Compound, Space group, System, Theory, Remark, Result, measured
In3S, R-3m, -, r²SCAN, -, "density of states within about 0.2 eV of the Fermi level 0.318 states/eV per atom; mean Fermi velocity 9.210 10⁵ m/s; Drude plasma energy (mean over directions) 5.654 eV; Drude plasma energy (along c) 5.581 eV; resistivity times mean free path, ρλ (mean over directions) 15.46 10⁻¹⁶ Ω m²; resistivity times mean free path, ρλ (in the basal plane) 15.69 10⁻¹⁶ Ω m²", -
BaLi2AlS4, I222, on the lattice of BaAg2AlS4, GGA-PBEsol, -, density of states within about 0.2 eV of the Fermi level 0.948 states/eV per atom, -
D019 Fe3Sn, "P6_3/mmc, No. 194", +2.4% biaxial strain in the (0001) plane, r²SCAN, -, "density of states within about 0.2 eV of the Fermi level 0.575 states/eV per atom; spin polarisation near the Fermi level -38.32 %; largest spin moment on one atom 2.836 μB; energy relative to the unstrained cell 10.26 meV/atom; mean in-plane stress, positive in tension 4.335 GPa", "unstrained Fe3Sn (P63/mmc): ordered moment 2.2 μB (for Fe, saturation magnetisation)"
Sr2RuAlO6, "Fm-3m, No. 225", "+1.5% biaxial strain in the (001) plane, other dimensions held", DFT-LDA, not the ground state, density of states within about 0.2 eV of the Fermi level 0.478 states/eV per atom; spin polarisation near the Fermi level -0.82 %; largest spin moment on one atom 1.149 μB, -
ZnRh2In, "Fm-3m, No. 225", -, HSE, -, density of states within about 0.2 eV of the Fermi level 0.257 states/eV per atom; mean Fermi velocity 8.566 10⁵ m/s, -
Cu2CdPbTe4, I-42m, -, WC, -, density of states within about 0.2 eV of the Fermi level 0.263 states/eV per atom, -
ZrSnSeTe3, P3m1, -, rVV10, -, density of states within about 0.2 eV of the Fermi level 0.559 states/eV per atom; shear modulus (Hill average) 4.35 GPa; Young's modulus (Hill average) 12.42 GPa; elastic constant C11 48.36 GPa; elastic constant C12 33.87 GPa; elastic constant C13 16.21 GPa, -
TiCuAl2, "Imm2, No. 44", on the lattice of CoCuAl2, HSE, -, density of states within about 0.2 eV of the Fermi level 0.604 states/eV per atom; mean Fermi velocity 4.902 10⁵ m/s, -
hcp hafnium metal, "P6_3/mmc, No. 194", -1% biaxial strain in the (10-10) plane, r²SCAN, -, "density of states within about 0.2 eV of the Fermi level 0.663 states/eV per atom; mean Fermi velocity 4.656 10⁵ m/s; Drude plasma energy (mean over directions) 4.349 eV; resistivity times mean free path, ρλ (mean over directions) 13.83 10⁻¹⁶ Ω m²; energy relative to the unstrained cell 2.813 meV/atom; mean in-plane stress, positive in tension -2.229 GPa", -
Ta4FeCo, "I422, No. 97", +3% shear strain between [110] and [001], GGA-PBEsol, -, density of states within about 0.2 eV of the Fermi level 1.000 states/eV per atom; energy relative to the unstrained cell 2.810 meV/atom; shear stress 2.004 GPa, -
MoRhNi, "P6_3/mmc, No. 194", on the lattice of TaRhNi, WC, -, density of states within about 0.2 eV of the Fermi level 1.540 states/eV per atom; spin polarisation near the Fermi level 17.25 %; largest spin moment on one atom 0.346 μB, -
C2Si3, "C2/m, No. 12", -, optPBE-vdW, -, density of states within about 0.2 eV of the Fermi level 0.118 states/eV per atom, -
BaZnAg3, "I4mm, No. 107", -, GGA-PBEsol, -, density of states within about 0.2 eV of the Fermi level 0.404 states/eV per atom; shear modulus (Hill average) 12.47 GPa; Young's modulus (Hill average) 34.88 GPa; elastic constant C11 78.54 GPa; elastic constant C12 34.17 GPa; elastic constant C13 55.78 GPa, -
Al4La, "I4/mmm, No. 139", on the lattice of Mg4La, HSE, -, density of states within about 0.2 eV of the Fermi level 0.451 states/eV per atom, -
2H-vanadium(IV) telluride, "P6_3/mmc, No. 194", -, rVV10, -, density of states within about 0.2 eV of the Fermi level 0.505 states/eV per atom; spin polarisation near the Fermi level -43.12 %; largest spin moment on one atom 0.977 μB, -
TaPt, "P4/nmm, No. 129", +1.5% biaxial strain in the (100) plane, PBEsol+SOC, -, density of states within about 0.2 eV of the Fermi level 0.476 states/eV per atom; mean Fermi velocity 5.496 10⁵ m/s, -
ScPtCd, "I4mm, No. 107", on the lattice of ScPtAu, TM, -, density of states within about 0.2 eV of the Fermi level 0.308 states/eV per atom; mean Fermi velocity 5.432 10⁵ m/s, -
TiPtCu, "P4/nmm, No. 129", on the lattice of TiPtAu, HSE, -, density of states within about 0.2 eV of the Fermi level 0.292 states/eV per atom, -
PtLi2In, "P4/mmm, No. 123", on the lattice of PtAu2In, mBEEF, -, density of states within about 0.2 eV of the Fermi level 0.330 states/eV per atom; mean Fermi velocity 8.440 10⁵ m/s, -
TbRu2B2, "I4/mmm, No. 139", -0.5% uniaxial strain along [110], HSEsol, -, density of states within about 0.2 eV of the Fermi level 0.252 states/eV per atom; spin polarisation near the Fermi level 9.48 %; largest spin moment on one atom 6.050 μB, -
La2AgIn3, "P3m1, No. 156", at 1.5 GPa, HISS, -, density of states within about 0.2 eV of the Fermi level 0.127 states/eV per atom, -
InVO2, "R-3m, No. 166", +1.5% shear strain between [0001] and [1-100], GGA-PBEsol, -, density of states within about 0.2 eV of the Fermi level 0.811 states/eV per atom; mean Fermi velocity 2.060 10⁵ m/s; spin polarisation near the Fermi level 83.16 %; largest spin moment on one atom 1.354 μB; energy relative to the unstrained cell 0.219 meV/atom; shear stress 0.362 GPa, -
4H-metallic silver, -, -2% biaxial strain in the (0001) plane, HSE, -, "density of states within about 0.2 eV of the Fermi level 0.234 states/eV per atom; mean Fermi velocity 14.99 10⁵ m/s; mean in-plane stress, positive in tension -4.142 GPa", -
Nb6PtGa, "Pm-3, No. 200", on the lattice of Mo6PtGa, GGA-PBEsol, -, density of states within about 0.2 eV of the Fermi level 1.373 states/eV per atom, -